Calculated properties

crystal; space group; functional; remark; result; observed
orthorhombic PRbSe6; Pca21; optB86b-vdW; -; formation energy -0.34 eV/atom; -
ScNi2; Fd-3m; revPBE+D3; -; net magnetic moment 0.00 μB/atom; -
layered lithium cobalt oxide; -; PBE0; the highest polar mode's; TO phonon at Γ 633 cm⁻¹; -
NiAs-type nickel(II) sulfide; -; optB88-vdW; -; spin moment of Ni 0.00 μB; ordered moment 1.5 μB (B8, for Ni, 0 K)
monoclinic B2Bi4O9; P21/c; r2SCAN0; of the electrons alone, at long wavelengths; "refractive index 2.12; birefringence 0.0424"; -
orthorhombic lithium thioindate; -; SCAN; -; "lattice constant a 6.913 Å; lattice constant b 8.061 Å; lattice constant c 6.513 Å"; a = 6.887, b = 8.05, c = 6.474 Å (diffraction, on the paper's own axes)
orthorhombic tin selenide; Pnma; DFT (PBE); -; electronic permittivity 17.4; electronic permittivity 18 (single crystal, along b, 295 K, far-infrared reflectance)
monoclinic sodium trititanate; P21/m; r2SCAN+D3; -; formation energy -3.04 eV/atom; formation enthalpy -3482 kJ/mol (298 K, Kubaschewski's thermochemical tables)